First-principles data

We ran PET-OMat-S (machine-learned potential) on cubic Au₅Sn (F-43m) and found that its formation energy is 0.04 eV per atom. In the lab, Au5Sn (ζ′, hcp, R32) shows a formation enthalpy of -34.8 kJ/mol, or -0.0601 eV/atom.
When cubic Au₂Lu (Fd-3m) is calculated with DFT-r2SCAN, the bulk modulus is 125 GPa.
When cubic Na₈SO₃ (Pm-3m) is calculated with DFT-PBEsol, the bulk modulus is 41 GPa.
When cubic LaTe (Fm-3m) (using the InTe cell parameters) is calculated with DFT-r2SCAN, the electron-phonon coupling constant λ is 0.396 and the electrons' mean free path at 300 K is 7.263 nm.
We ran DFT-r2SCAN on hexagonal HfNb₂C (P6₃/mmc) (remark: without LO-TO splitting) and found that its highest zone-center phonon is 604 cm⁻¹.
We ran DFT-PBEsol on cubic Ru₄Nb₃TaSb₄ (P-43m) (remark: doubtful) and found that its static dielectric constant is 35.6.
When tetragonal B₃N₂As (I-4m2) (+1.6% biaxial (001) strain at constant perpendicular cell length) is calculated with WC, the calculated band gap is 0.83 eV.
We ran DFT-PBEsol on CsCl-type AlIr and found that its Drude plasma energy (mean over directions) is 4.367 eV and its resistivity times mean free path, ρλ (mean over directions) is 23.18 10⁻¹⁶ Ω m².
We ran DFT-r2SCAN on CaCN2 (R-3m) and found that its volume is 14.5 Å³ per atom. Measurements on it find a volume of 14.54 Å³/atom (diffraction).
When hexagonal ZnMgO₂ (P-6m2) (-3% biaxial (0001) strain at constant perpendicular cell length) is calculated with HSE06@PBE, the calculated band gap is 3.35 eV. Experiment gives ZnMgO2 (alloy, P63mc) a band gap of 4.5 eV (film).
When trigonal Bi₂Mg₂Ca (P-3m1) (2 GPa) is calculated with GLLB-SC, the hole mass (harmonic mean over directions) is 0.178 m_e. Experimentally, Bi2Mg2Ca (P-3m1) at ambient pressure has a hole mass of 0.46 m_e (single crystal, density-of-states mass from room-temperature Seebeck and Hall data).
When ε-Ti₂N is calculated with DFT-PBEsol, the resistivity times mean free path, ρλ (along c) is 7.519 10⁻¹⁶ Ω m².
We ran EAM (force field) on B2 PdMg (biaxial ε_∥ = -1%, (001) plane) and found that its energy relative to the unstrained cell is -0.387 meV/atom and its mean in-plane stress, positive in tension is 0.358 GPa.
When cubic Cs₄ICl₃ (Im-3m) is calculated with DFT (LDA), the static dielectric constant is 9.6.
We ran PBEsol+D3 on rock-salt NaH and found that its calculated smallest direct gap is 4.640 eV.
We ran DFT-PBEsol on trigonal WTiN (P3m1) and found that its volume is 11.9 Å³ per atom.
When monoclinic B₂PN (Cm) is calculated with DFT-PBEsol (remark: doubtful), the static dielectric constant is 9.8.
We ran DFT-PBEsol on cubic GaAlAu (F-43m) (1:1 superlattice) and found that its density is 8.930 g/cm³, its mean distance to the nearest neighbour is 2.608 Å, its lattice constant a is 6.022 Å, its mean distance from Ga to its 4 nearest neighbours is 2.608 Å and its mean distance from Al to its 4 nearest neighbours is 2.608 Å.
When cubic HgCd₃Te₄ (P-43m) is calculated with DFT (LDA), the energy of mixing from CdTe and HgTe in the F-43m structure is 2.760 meV/atom.
When GaBNP (P3m1) (+2.4% biaxial strain in the (0001) plane) is calculated with DFT-PBEsol, the longitudinal speed of sound in a polycrystal is 8.236 km/s, the transverse speed of sound in a polycrystal is 5.123 km/s and the elastic Debye temperature is 729.9 K.
We ran EAM (force field) on tetragonal AgCuTi₂ (P4/mmm) and found that its bulk modulus is 111 GPa.
When cubic NiCo₃Si₈ (Pm-3m) is calculated with PET-OMAD-S (machine-learned potential), the transverse speed of sound in a polycrystal is 4.019 km/s and the elastic Debye temperature is 575.3 K.
We ran DFT-PBEsol on antiperovskite InSc₃C (Pm-3m) and found that its bulk modulus is 106 GPa.
We ran DFT-r2SCAN on trigonal TaSiC₂ (P3m1) and found that its volume is 12.3 Å³ per atom.
When Rh3Ag (P4/mmm) is calculated with MACE-MPA-0 (machine-learned potential), the bulk modulus is 170 GPa.
We ran WC on trigonal Mg₂SrAs₂ (P-3m1) and found that its volume is 24.7 Å³ per atom.
When zinc-blende GaAs is calculated with GFN1-xTB (tight binding), the volume is 24.1 Å³ per atom. When GaAs (F-43m) is measured, the volume is 22.59 Å³/atom (diffraction).
When orthorhombic Al₃P₂N (Cmc2₁) is calculated with mBJ, the electron effective mass is 0.40 electron masses.
We ran PET-OMAD-S (machine-learned potential) on cubic SiC₇ (P-43m) and found that its longitudinal speed of sound in a polycrystal is 14.79 km/s, its transverse speed of sound in a polycrystal is 9.512 km/s and its elastic Debye temperature is 1642 K.
When zinc-blende AlP (F-43m) (4.5 GPa) is calculated with PBE0, the calculated band gap is 2.91 eV. As measured, AlP (F-43m) at ambient pressure has a band gap of 2.45 eV (300 K, indirect absorption edge).
When tetragonal InCuTe₂ (I-42d) (1.5 GPa) is calculated with PET-OMAD-S (machine-learned potential), the shear modulus (Hill average) is 17.80 GPa, the Young's modulus (Hill average) is 48.30 GPa, the elastic constant C11 is 69.55 GPa, the elastic constant C12 is 49.24 GPa, the elastic constant C13 is 49.22 GPa and the elastic constant C33 is 70.14 GPa. Experiment gives InCuTe2 (chalcopyrite, I-42d) at ambient pressure a Young's modulus of 64 GPa (ultrasound).
When zinc-blende AlAs (-3% [111] uniaxial strain) is calculated with PET-OMat-S (machine-learned potential), the energy relative to the unstrained cell is 8.204 meV/atom and the uniaxial stress, positive in tension is -3.728 GPa.